Computed values

With PBE, we obtain for Sr₂TaSnO₆ (P4/mmm, no. 123) a volume of 14.8 Å³ per atom.

With LAK, we obtain for TiVC₂ (R3̄m, no. 166) a volume of 9.7 Å³ per atom.

Calculations on InGa₂AlSe₆ (R3, no. 146) (-1.6% biaxial strain in the (0001) plane) with PET-MAD-S 1.6 (machine-learned potential) yield a volume of 21.8 Å³ per atom.

Calculations on Ba2TiNbS6 (P-3m1) (-2.4% uniaxial strain along [1-100]) with CHGNet 0.3.0 (machine-learned potential) (remark: doubtful: this method may have relaxed the cell to another structure than the given one) yield a volume of 23.7 Å³ per atom.

Measurements on GaN (P63mc) at ambient pressure find a volume of 11.52 Å³/atom (diffraction). Calculations on wurtzite GaN (at 16 GPa) with PBEsol yield a volume of 10.6 Å³ per atom.

With PET-OMat-S (machine-learned potential), we obtain for PtGa (P4/mmm, no. 123) a volume of 15.4 Å³ per atom.

With PBEsol, we obtain for Cs₄LiFeBr₈ (P4/mmm, no. 123) (+1.5% biaxial strain in the (001) plane) a volume of 43.3 Å³ per atom.

With revTPSS, we obtain for Co₃NiSi₈ (I4/mmm, no. 139) (+2.25% biaxial strain in the (001) plane) a volume of 12.7 Å³ per atom.

Calculations on InNbP₂Br₂ (P2/m, no. 10) with PBE+D3(BJ) yield a volume of 24.3 Å³ per atom.

With MACE-MPA-0 (machine-learned potential), we obtain for ordered Hf₀.₅Zr₀.₅N (P4/mmm, no. 123) (+2.4% biaxial strain in the (001) plane) a volume of 12.4 Å³ per atom.

With PBE, we obtain for Zr₂VCo₃Si₃ (Amm2, no. 38) a volume of 13.8 Å³ per atom.

Calculations on Sb2AlP3 (Cm) with PET-OMat-S (machine-learned potential) yield a volume of 20.8 Å³ per atom.